When monoclinic Li5Fe2Mn5O12 (C2, no. 5) is calculated with r2SCAN meta-GGA, the net moment is 0.17 μB/atom.
When WVN2 (Pmm2) is calculated with GGA-PBEsol, the lowest optical phonon at the zone centre (negative if imaginary) is 217.3 cm⁻¹.
When rhombohedral NaBiZr2O6 (R3, no. 146) (4 GPa) is calculated with GGA-PBE, the hole mass (harmonic mean over directions) is 2.475 m_e.
When hexagonal Cs2S (P6_3/mmc, no. 194) is calculated with MACE-MPA-0 (machine-learned potential), the volume is 39.6 Å³/atom. In experiments on Cs2S (Pnma), the volume is 39.93 Å³/atom (diffraction).
We ran DFT-LDA on monoclinic PtBrCl (Cc, no. 9) (under biaxial strain of +0.5% in the (010) plane) and found that its mean electron mass is 0.58 m_e.
When tetragonal KNa2SbBr6 (P4/m, no. 83) is calculated with GGA-PBEsol, the calculated band gap is 0.75 eV.
We ran GFN1-xTB (tight binding) on orthorhombic ordered Ge0.8Si0.2 (Imma, no. 74) (under biaxial strain of +1.5% in the (001) plane) and found that its energy relative to the unstrained cell is 3.571 meV/atom and its mean in-plane stress, positive in tension is 1.562 GPa.
We ran r²SCAN+rVV10 on NbMoSe4 (Cm) and found that its energy of formation is -0.86 eV/atom.
When hexagonal ZrSe (P6_3/mmc, no. 194) is calculated with revPBE, the density of states within about 0.2 eV of the Fermi level is 0.375 states/eV per atom and the mean Fermi velocity is 4.159 10⁵ m/s.
We ran DFT-LDA on rhombohedral ScGaAlInO6 (R3, no. 146) (remark: without LO-TO splitting) and found that its top optical phonon is 684 cm-1.
We ran r2SCAN meta-GGA on ZnAl6SiN8 (Pm) and found that its mean electron mass is 0.30 m_e.
We ran r2SCAN meta-GGA on rock-salt InSb (Fm-3m, no. 225) (+1% [111] uniaxial strain, lateral dimensions fixed) (remark: doubtful: the k-mesh, or the interpolation on it, may be too coarse) and found that its density of states within about 0.2 eV of the Fermi level is 0.615 states/eV per atom and its mean Fermi velocity is 9.697 10⁵ m/s.
We ran PET-OMAD-S (machine-learned potential) on tetragonal GeBi2Se2Te2 (I-4m2, no. 119) and found that its volume is 30.2 Å³/atom.
We ran GGA-PBEsol on Ti4Si3Ge (P2/m) and found that its shortest distance from Ge to its first shell of neighbours is 2.646 Å and its longest distance from Ge to its first shell of neighbours is 2.970 Å.
When trigonal Pb3C2Ge (P3m1, no. 156) (under biaxial strain of -0.75% in the (0001) plane) is calculated with GGA-PBE, the lattice constant a is 3.956 Å, the lattice constant c is 10.38 Å, the density is 8.482 g/cm³, the mean distance to the nearest neighbour is 2.398 Å, the shortest distance from C to its first shell of neighbours is 2.297 Å and the longest distance from C to its first shell of neighbours is 2.398 Å.
We ran PW91 on cubic CrSi2 (Fm-3m, no. 225) and found that its lowest optical phonon at the zone centre (negative if imaginary) is 239.8 cm⁻¹.